DFT (PBEsol) predicts that TiGeO4 [P2_12_12] (remark: without LO-TO splitting) has a highest Γ-point phonon frequency of 775 1/cm.
DFT (PBEsol) gives SrPdSi3 [I4mm] an electron-phonon-coupling-weighted log-average phonon energy of 20.8 meV, a London penetration depth λL in the clean limit of 46 nm, a ξ_clean of 565 nm, a spread of SC gap Δ(k) over the FS of 47 % and an electron–phonon coupling constant times mean square phonon energy of 325 meV².
PBEsol, harmonic predicts that hexagonal Pd2Ge [P-62m] has a lowest zone-centre optic phonon wavenumber calculated with PBEsol (negative when imaginary) of 63 1/cm, a highest Γ-point phonon frequency without LO-TO splitting (PBEsol) of 239 1/cm, a lowest cell-doubling zone-boundary phonon frequency from PBEsol (imaginary frequencies given as negative) of 33 1/cm, a PBEsol frequency of the most unstable phonon mode (negative, or 0 if no mode is unstable) of 0 1/cm, an ω_max (PBEsol phonons) of 272 1/cm and an average phonon wavenumber in GGA-PBEsol of 145 1/cm.
r2SCAN+rVV10 gives ThSbTe [I4/mmm] a magnetization M of 0.00 μB/atom.
DFT (r2SCAN) gives Ba4Pd3Si2P3 [R3] a square root of the Fermi-surface average of v_F² of 2.92 10⁵ m/s.
hybrid DFT (HSE06) gives Dion–Jacobson layered perovskite CsSr2Nb3O10 a calculated direct band gap of 3.35 eV.
GW (G0W0 from r2SCAN) predicts that cubic BAs [F-43m] (start: r²SCAN) has a calculated band gap Eg of 2.07 eV. As measured, it has a band gap of 1.82 eV (cubic (zinc blende), single crystal, 300 K, UV-visible absorption).
DFT (r2SCAN) gives Li2RuSi [P4/nmm] a frequency of the highest optical mode at q = 0 neglecting LO–TO splitting of 465 1/cm, a lowest optical phonon frequency of 155 1/cm and a r.m.s. frequency √⟨ω²⟩ of the vibrational modes of 320 1/cm.